## GeSiO4 [Cmmm], temperature: 300
DFT-HSE06 results
highest principal lattice thermal conductivity at 300 K from the Peierls–Boltzmann equation with the HSE06 hybrid functional: 70.03 W/(m K)
mean phonon thermal conductivity κph at 300 K for isotopically pure material (Boltzmann transport, HSE06): 56.03 W/(m K)
relative weight of the four-phonon channel in the scattering of phonons that carry heat, from HSE06-based Boltzmann transport at 300 K: 2.4 %
mean free path above which phonons carry half of the heat at 300 K (Boltzmann transport, HSE06): 65.0 nm
lattice thermal conductivity κa at 300 K (Boltzmann transport, HSE06 hybrid functional): 49.25 W/(m K)
lattice thermal conductivity along the b axis at 300 K from the Boltzmann transport equation with HSE06: 41.56 W/(m K)

## MgGa2N2 [R-3m, No. 166], temperature: 300
DFT-HSE06 results
highest principal lattice thermal conductivity at 300 K from the Peierls–Boltzmann equation with the HSE06 hybrid functional: 23.01 W/(m K)
mean phonon thermal conductivity κph at 300 K for isotopically pure material (Boltzmann transport, HSE06): 23.82 W/(m K)
relative weight of the four-phonon channel in the scattering of phonons that carry heat, from HSE06-based Boltzmann transport at 300 K: 3.7 %
mean free path above which phonons carry half of the heat at 300 K (Boltzmann transport, HSE06): 47.6 nm
lattice thermal conductivity κa at 300 K (Boltzmann transport, HSE06 hybrid functional): 23.01 W/(m K)
lattice thermal conductivity along the b axis at 300 K from the Boltzmann transport equation with HSE06: 23.01 W/(m K)

## Ba3Lu2Y2O9 [R3], temperature: 300
DFT-HSE06 results
highest principal lattice thermal conductivity at 300 K from the Peierls–Boltzmann equation with the HSE06 hybrid functional: 1.72 W/(m K)
mean phonon thermal conductivity κph at 300 K for isotopically pure material (Boltzmann transport, HSE06): 1.60 W/(m K)
relative weight of the four-phonon channel in the scattering of phonons that carry heat, from HSE06-based Boltzmann transport at 300 K: 9.3 %
mean free path above which phonons carry half of the heat at 300 K (Boltzmann transport, HSE06): 17.5 nm
lattice thermal conductivity κa at 300 K (Boltzmann transport, HSE06 hybrid functional): 1.54 W/(m K)
lattice thermal conductivity along the b axis at 300 K from the Boltzmann transport equation with HSE06: 1.54 W/(m K)

## MgV2F6 [C2/m, No. 12], temperature: 300
DFT-HSE06 results
remark: without scattering by spins
highest principal lattice thermal conductivity at 300 K from the Peierls–Boltzmann equation with the HSE06 hybrid functional: 19.02 W/(m K)
mean phonon thermal conductivity κph at 300 K for isotopically pure material (Boltzmann transport, HSE06): 12.56 W/(m K)
lattice thermal conductivity κa at 300 K (Boltzmann transport, HSE06 hybrid functional): 10.95 W/(m K)
lattice thermal conductivity along the b axis at 300 K from the Boltzmann transport equation with HSE06: 19.02 W/(m K)
HSE06 lattice thermal conductivity κ_lat in the c direction at 300 K from the phonon Boltzmann equation: 7.69 W/(m K)

## MgS2 [Pa-3, No. 205], temperature: 300
DFT-HSE06 results
highest principal lattice thermal conductivity at 300 K from the Peierls–Boltzmann equation with the HSE06 hybrid functional: 10.91 W/(m K)
mean phonon thermal conductivity κph at 300 K for isotopically pure material (Boltzmann transport, HSE06): 11.18 W/(m K)
relative weight of the four-phonon channel in the scattering of phonons that carry heat, from HSE06-based Boltzmann transport at 300 K: 7.4 %
mean free path above which phonons carry half of the heat at 300 K (Boltzmann transport, HSE06): 31.8 nm
lattice thermal conductivity κa at 300 K (Boltzmann transport, HSE06 hybrid functional): 10.91 W/(m K)
lattice thermal conductivity along the b axis at 300 K from the Boltzmann transport equation with HSE06: 10.91 W/(m K)

## hafnium silicate [I41/amd, No. 141], temperature: 300
DFT-HSE06 results
highest principal lattice thermal conductivity at 300 K from the Peierls–Boltzmann equation with the HSE06 hybrid functional: 21.74 W/(m K)
mean phonon thermal conductivity κph at 300 K for isotopically pure material (Boltzmann transport, HSE06): 19.55 W/(m K)
relative weight of the four-phonon channel in the scattering of phonons that carry heat, from HSE06-based Boltzmann transport at 300 K: 3.1 %
mean free path above which phonons carry half of the heat at 300 K (Boltzmann transport, HSE06): 77.9 nm
lattice thermal conductivity κa at 300 K (Boltzmann transport, HSE06 hybrid functional): 18.26 W/(m K)
lattice thermal conductivity along the b axis at 300 K from the Boltzmann transport equation with HSE06: 18.26 W/(m K)
measured: thermal conductivity 11 W/(m K) (polycrystal, 295 K)

## CuTaO3 [R-3c], temperature: 300
DFT-HSE06 results
highest principal lattice thermal conductivity at 300 K from the Peierls–Boltzmann equation with the HSE06 hybrid functional: 6.01 W/(m K)
mean phonon thermal conductivity κph at 300 K for isotopically pure material (Boltzmann transport, HSE06): 5.36 W/(m K)
relative weight of the four-phonon channel in the scattering of phonons that carry heat, from HSE06-based Boltzmann transport at 300 K: 17.5 %
mean free path above which phonons carry half of the heat at 300 K (Boltzmann transport, HSE06): 9.5 nm
lattice thermal conductivity κa at 300 K (Boltzmann transport, HSE06 hybrid functional): 5.00 W/(m K)
lattice thermal conductivity along the b axis at 300 K from the Boltzmann transport equation with HSE06: 5.00 W/(m K)

## InGaAl2N4 [P-4m2, No. 115], temperature: 300
DFT-HSE06 results
highest principal lattice thermal conductivity at 300 K from the Peierls–Boltzmann equation with the HSE06 hybrid functional: 119.97 W/(m K)
mean phonon thermal conductivity κph at 300 K for isotopically pure material (Boltzmann transport, HSE06): 99.54 W/(m K)
relative weight of the four-phonon channel in the scattering of phonons that carry heat, from HSE06-based Boltzmann transport at 300 K: 3.0 %
mean free path above which phonons carry half of the heat at 300 K (Boltzmann transport, HSE06): 174.1 nm
lattice thermal conductivity κa at 300 K (Boltzmann transport, HSE06 hybrid functional): 119.97 W/(m K)
lattice thermal conductivity along the b axis at 300 K from the Boltzmann transport equation with HSE06: 119.97 W/(m K)